First-principles data

| formula | symmetry | system | functional | remark | result | lab value |
|---|---|---|---|---|---|---|
| Ba12Cu10Zr11O39(001) surface | P-42m, tetragonal | another cut | r²SCAN | - | surface energy 1.17 J/m2 | - |
| Ca4Ga7AlO16 | Pm, monoclinic | - | r²SCAN | - | net magnetic moment 0.00 μB/atom | - |
| Zr3SiC2N2 | P63mc, hexagonal | - | r²SCAN | - | net magnetic moment 0.00 μB/atom | - |
| K5PS | P63/mmc, hexagonal | - | r2SCAN+rVV10 | - | formation energy -0.72 eV/atom | - |
| MoRu7(10-10) surface | P-6m2, hexagonal | - | r²SCAN | - | surface energy 2.99 J/m2 | - |
| ZrNb2C2 | C2/m, monoclinic | - | r²SCAN | - | net magnetic moment 0.00 μB/atom | - |
| Ag2MgSn2Cl8 | Pnn2, orthorhombic | carriers: holes | HSE06 with spin-orbit coupling where it matters, averaged at 300 K, over all directions | - | mean hole mass in HSE06 0.70 mₑ | - |
| NaTi2N3 | Cmc21 | (111) surface | r²SCAN | - | surface energy 1.67 J/m2 | - |
| EuAg23MgAl7F48 | P1, triclinic | - | HSE06 | - | calculated band gap 0.00 eV | - |
| Sc2C | P-3m1, trigonal | - | r²SCAN | - | formation energy -0.55 eV/atom | - |
| AlTaO4 | Cmmm | - | the study of doping limits (r2SCAN, against HSE06's band edges) | - | p-type doping limit above the valence-band top 1.72 eV; n-type doping limit below the conduction-band bottom -0.32 eV | - |
| RhZnAl2 | Cmme, orthorhombic | - | r²SCAN | - | volume 13.9 Å³/atom | - |
| CaNi4B | P6/mmm, hexagonal | - | GGA-PBEsol | the magnetic order is undecided | net magnetic moment 0.09 μB/atom | - |
| BaSr3Ti4O12 | Im-3m, cubic | - | HSE06 | - | calculated band gap 3.35 eV | Ba0.25Sr0.75TiO3 (alloy, Pm-3m): band gap 3.4 eV (film, UV-vis spectrophotometry) |
| Cu2ThTi2O7(011) surface | Pnnm, orthorhombic | - | r²SCAN | - | surface energy 1.25 J/m2 | - |
| LaLuB2O6 | P-1, triclinic | - | r²SCAN | - | volume 11.5 Å³/atom | - |
| HgIn14Se14 | R3, rhombohedral | - | GGA-PBEsol | - | formation energy -0.43 eV/atom | - |
| KTi4Mo2N7 | P-3m1 | - | r²SCAN | - | formation energy -1.32 eV/atom | - |
| RuPt3 | R-3m, rhombohedral | - | LDA | - | density 19.87 g/cm³; energy above competing phases 31 meV/atom; states at Fermi level 1.38 per eV per atom | - |
| Sr3ZnIn8I32 | P1, triclinic | - | optB86b-vdW | - | density 4.55 g/cm³; energy above competing phases 41 meV/atom | - |
| RhCu3H | Imma, orthorhombic | - | r²SCAN | - | calculated band gap 0.00 eV | - |
| Ga2Ti4O9 | C2/c, monoclinic | - | r²SCAN | - | shear modulus 56 GPa; Young's modulus 147 GPa | - |
| YZrRe3Os(11-20) surface | R3m, rhombohedral | - | r²SCAN | - | surface energy 2.55 J/m2 | - |
| NaTl4In5Se10 | I4/m | (101) surface | r2SCAN+rVV10 | - | surface energy 0.41 J/m2 | - |